ordered CoGe0.5Si0.5 (P21/m); PBE; density of electronic states g(E) within roughly 0.2 eV on either side of the Fermi level 0.572 states/eV per atom; spin polarization near EF -13.33 %; maximum site-projected spin moment 0.351 Bohr magnetons
Sn2Ge3SiN8 (C2/m); MACE-MPA-0 (machine-learned potential); lowest optical phonon frequency at Γ (imaginary shown as negative) 114.6 cm⁻¹
Ta2WN3 (P3); r2SCAN; volumetric mass density 14.45 g/cm³; mean nearest-neighbour distance 2.064 Å; unit-cell parameter a 5.188 Å; unit-cell edge length c 5.798 Å; average distance from the W site to its first coordination shell 2.101 Å
PbFe2ZrO6 (R3); PBEsol; magnetic moment per atom 0.00 μB/atom
LiRhAl2 (Fm-3m); optB86b-vdW; bulk modulus K 123 GPa
RhCo (P-6m2); PBEsol (remark: doubtful: it includes the strain energy of another functional's geometry); E_form 0.08 eV atom⁻¹
NbWO5 (Amm2); PBE (remark: doubtful: it includes the strain energy of another functional's geometry); E_form -2.35 eV atom⁻¹
lanthanum indate (R-3c); PBEsol; E_form -2.57 eV atom⁻¹
Mg3CuO4 (Pm-3m), (001) biaxial strain, ε = +1%; PET-OMat-S (machine-learned potential); atomic volume 9.7 Å3/atom
PTaF8 (Cmmm); PBE; calculated direct band gap 2.611 eV
lead scandium tantalate (P4/mmm); PW91 (remark: doubtful); electron effective mass 0.45 m0
Ge2VAsS5 (P3m1); rVV10; maximum site-projected spin moment 1.754 Bohr magnetons
Cs2CdSnBr5Cl (Amm2); PBE; electron effective mass 0.29 m0
platinum digermanide (Pnnm), (001) biaxial strain, ε = -2%; PBEsol; atomic volume 17.3 Å3/atom [measured: unstrained PtGe2 (Pnnm): volume = 17.39 Å³/atom (diffraction)]
ordered Ti0.25Zr0.75N (Cmmm); PBE; calculated band-gap energy 0.00 eV
GaAlPAs (Pmm2), +1% biaxial strain in the (001) plane; GW (G0W0@PBE); calculated band-gap energy 1.94 eV
ScGaAl2N4 (P3m1), (0001) biaxial strain, ε = -0.5%; PBEsol; strain along the (0001) plane normal 0.367 %
Zn2HgSeTe2 (I-4m2); PBEsol; volumetric mass density 6.567 g/cm³; mean nearest-neighbour distance 2.590 Å; unit-cell parameter a 4.295 Å; unit-cell edge length c 18.24 Å; mean distance between the zinc site and the 4 closest atoms 2.562 Å
Ba2TiSnO6 (Amm2), +2% [001] uniaxial strain, lateral dimensions fixed; rigid-ion Morse (force field) (remark: doubtful); elastic strain energy 4.632 meV per atom; longitudinal stress in uniaxial tension (+) or compression (−) 5.398 GPa
CuMnVO4 (Cmcm); r2SCAN; magnetic moment per atom 0.00 μB/atom
Mg2ZnO3 (P-6m2), uniaxially strained by -1.2% along [1-100]; PBE; average lateral strain 0.454 %
Mn3PtN (R-3m), at a pressure of 4 GPa; SevenNet-0 (machine-learned potential); atomic volume 11.9 Å3/atom [measured: Mn3PtN (Pm-3m) at ambient pressure: volume = 12.53 Å³/atom (diffraction)]
CaCdSi2O6 (C2/c); PBE+D3(BJ); E_form -2.66 eV atom⁻¹
AgAlPt3O8 (R3m); PW91; electron effective mass 1.11 m0